Calculated properties

SrCd₂CoF₈ (space group P2/m, monoclinic)
functional: r2SCAN+U
field gradient Vzz (Co): 3.84 ×10²¹ V/m²
field gradient's asymmetry (Co): 0.32
quadrupole coupling size (Co): 39.0 MHz
highest NQR line (Co): 8.27 MHz

HfRuSn (space group Pnma, orthorhombic)
functional: DFT-r2SCAN
absorption of a small sphere in water (400 to 700 nm): 12 μm²/μm³
absorption of a small sphere in water (700 to 1350 nm): 3.7 μm²/μm³

Ca₂Os₃B₅ (space group C2, monoclinic)
functional: DFT-r2SCAN
shear modulus: 67.9 GPa
Young's modulus: 179 GPa
Poisson ratio: 0.32
density: 8.38 g/cm³
hydrostatic bulk modulus: 153 GPa
universal anisotropy index: 2.7

SrMgZnGe2 (space group I-4m2)
functional: DFT-r2SCAN
volume: 21.7 Å³/atom

In₂VO₅ (space group Cmcm, orthorhombic)
functional: DFT-HSE06
calculated band gap: 2.74 eV

UTc₂Cu (space group P4/mmm, tetragonal)
functional: DFT-r2SCAN
formation energy: -0.09 eV/atom

Li2FeO2 (space group C2/m)
functional: DFT-HSE06
calculated band gap: 3.27 eV

CsNaPdAs₂ (space group Cmcm, orthorhombic)
functional: r2SCAN+rVV10
quadrupole coupling size (Na): 1.21 MHz
highest NQR line (Na): 0.696 MHz
field gradient Vzz (As): 14.0 ×10²¹ V/m²
field gradient's asymmetry (As): 0.23
quadrupole coupling size (As): 105 MHz
highest NQR line (As): 53.0 MHz

Zr₆NbAu₅ (space group Cmmm, orthorhombic)
functional: DFT-r2SCAN
states at the Fermi level per eV per atom of its element (Zr 4d): 1.25
states at the Fermi level per eV per atom of its element (Nb 4d): 0.75
states at the Fermi level per eV per atom of its element (Au 5d): 0.16

Sr₂Sn₃O₈ (space group C2/m, monoclinic)
functional: DFT-r2SCAN
electron mass (along b): 0.32 m_e
electron mass (at 4° from c): 0.37 m_e
electron mass (at 4° from the normal to the bc plane): 0.45 m_e

MgSnVCl₆ (space group P3̄1c, trigonal)
functional: r2SCAN+U
electron density of states mass: 3.2 m_e
effective density of conduction states at 300 K: 1.5e+20 per cm³
distance to the next conduction band of its spin: 0.15 eV
hole mass: 15 m_e
hole density of states mass: 14 m_e
effective density of valence states at 300 K: 1.3e+21 per cm³

EuMg₂Bi₂ (space group P3̄m1, trigonal)
functional: r2SCAN+rVV10
electron density of states mass: 1.4 m_e
effective density of conduction states at 300 K: 4.3e+19 per cm³
distance to the next conduction band of its spin: 0.27 eV
hole mass: 1.7 m_e
hole density of states mass: 2.4 m_e
effective density of valence states at 300 K: 9.3e+19 per cm³
expt.: hole mass 0.71 m_e (powder, 300 K, Seebeck and Hall)